We ran r²SCAN on Hf2PbC MAX phase and found that its cell volume per atom is 17.9 A^3/atom. When Sr2Ag6In (P-3m1) is calculated with PBEsol, the net spin moment is 0.00 μB/atom. We ran r²SCAN on Zr7As4 (C2/m) and found that its density ρ is 7.08 g/cm³, its energy relative to the most stable decomposition products is -9 meV atom⁻¹, its cohesive energy Ec is 5.79 eV atom⁻¹ and its electronic density of states at the Fermi level N(EF) is 0.61 per eV per atom. We ran r2SCAN+D4 on HgZn7P8Se8S16 (C2) and found that its K0 is 31 GPa. When the (11-1) surface of Zn16Si16Sb31As (C2) is calculated with r²SCAN, the specific surface energy is 0.62 J/m^2. We ran PBEsol on Cu15CdGa4 (P4/mmm) and found that its cell volume per atom is 12.3 A^3/atom. When HgZn4Se5 (R3m) is calculated with r2SCAN+rVV10, the shear modulus of elasticity is 25 GPa and the elastic modulus is 65 GPa. When As2Se (P-3m1) is calculated with r2SCAN+D4, the formation energy per atom is -0.05 eV atom⁻¹. We ran r²SCAN on Mn (P4132) and found that its crystal elongation from the Wulff construction is 1, its degree of flatness of the equilibrium particle shape is 1, its average surface energy of the equilibrium crystal shape is 1.825 J/m^2, its formation energy of a 5 nm nanoparticle is 0.218 eV atom⁻¹ and its sphericity of the equilibrium crystal shape is 0.99. When MnTaO4 (P-1) is calculated with r2SCAN+U, the net spin moment is 0.00 μB/atom. When AgIn12V3O28 (P1) is calculated with r²SCAN, the cell volume per atom is 11.9 A^3/atom. When BaFeIrAs2 (I-4m2) is calculated with r²SCAN, the density ρ is 8.34 g/cm³, the energy relative to the most stable decomposition products is 62 meV atom⁻¹, the cohesive energy Ec is 4.59 eV atom⁻¹ and the electronic density of states at the Fermi level N(EF) is 0.65 per eV per atom. When MgSc2O4 (Fd-3m) is calculated with r2SCAN0, the net spin moment is 0.00 μB/atom. We ran r²SCAN on the (21-30) surface of SrNi2Pt3 (P6/mmm) and found that its specific surface energy is 1.73 J/m^2. We ran r²SCAN on a chlorine interstitial in Ni7B3 (P6_3mc) (remark: with the framework broken) and found that its E_bind (single Cl interstitial) is -3.95 eV. When Lu2Si2O7 (C2/m) is calculated with HSE06, the theoretical bandgap is 6.49 eV. Experiment gives it an optical gap of 7.15 eV (10 K, exciton peak in synchrotron VUV luminescence excitation). When the (001) surface of Zn2SnO4 (P4122) (slab: large) is calculated with the study of adsorption in HSE06+D4 (starting from r2SCAN's structures), the energy of adsorption of OH from the D4-corrected HSE06 hybrid functional is 1.66 eV. When Rb2NiAs2 (Cmcm) is calculated with r²SCAN, the cell volume per atom is 29.0 A^3/atom. We ran RPBE on Fe2Al3Si(110) surface (P4mm) and found that its RPBE adsorption energy of O is -0.783 eV. We ran HSE06 with spin-orbit coupling on Bi2Sn4Se7 (C2/m) and found that its SOC-induced band gap narrowing (HSE06) is 0.00 eV. We ran r²SCAN on Pt2Al3(01-11) surface (P-3m1) (slab: large) and found that its r²SCAN adsorption energy of H is -0.009 eV, its ΔE_ads(CO) at the r²SCAN level is -0.94 eV and its r2SCAN adsorption energy of H relative to that of CO is 0.93 eV. When CaZn7Ga16Ge8N32 (I-42m) is calculated with r2SCANh, the theoretical E_gap with SO coupling is 2.89 eV, the density ρ is 6.01 g/cm³ and the energy relative to the most stable decomposition products is 28 meV atom⁻¹. We ran r²SCAN on Fe2Zn3 (I4/mmm) and found that its site magnetic moment (max.) is 2.75 μB, its saturation magnetisation μ_0M_s is 0.94 T, its absolute spin polarisation at the Fermi level is 42 % and its energy of the lowest non-ferromagnetic order relative to the ferromagnetic state is 21 meV per magnetic atom. When PbPtTe3 (P2_1/m) (spin polarization neglected) is calculated with r2SCAN+rVV10, the formation energy per atom is -0.27 eV atom⁻¹. We ran r²SCAN on aragonite CaCO3 and found that its cell volume per atom is 11.2 A^3/atom. In the lab, it shows a volume of 11.35 Å³/atom (diffraction). When the (100) facet of cattierite (CoS2) is calculated with r²SCAN, the specific surface energy is 0.52 J/m^2. We ran r2SCAN with independent particles and HSE06's gap, at long wavelengths on Zn8In8SbP7S8 (P1) (gap: HSE06, wavelength: 589, thickness: 500) and found that its index of refraction n(λ → ∞) at the independent-particle level is 2.68 and its Δn(ω→0) in the IPA is 0.037. We ran PBEsol on ScSi3 (Cmcm) and found that its formation energy per atom is -0.45 eV atom⁻¹. When LiAcN (P4/nmm) is calculated with r2SCAN+rVV10, the K0 is 50 GPa. When Ca2TiO4 (I4/mmm) is calculated with HSE06, the formation energy per atom is -3.16 eV atom⁻¹. We ran r2SCAN+rVV10 on YAl3N4 (Cm) and found that its formation energy per atom is -1.49 eV atom⁻¹. We ran HSE06 on Be31CoO32 (Fmm2) and found that its theoretical bandgap is 5.37 eV.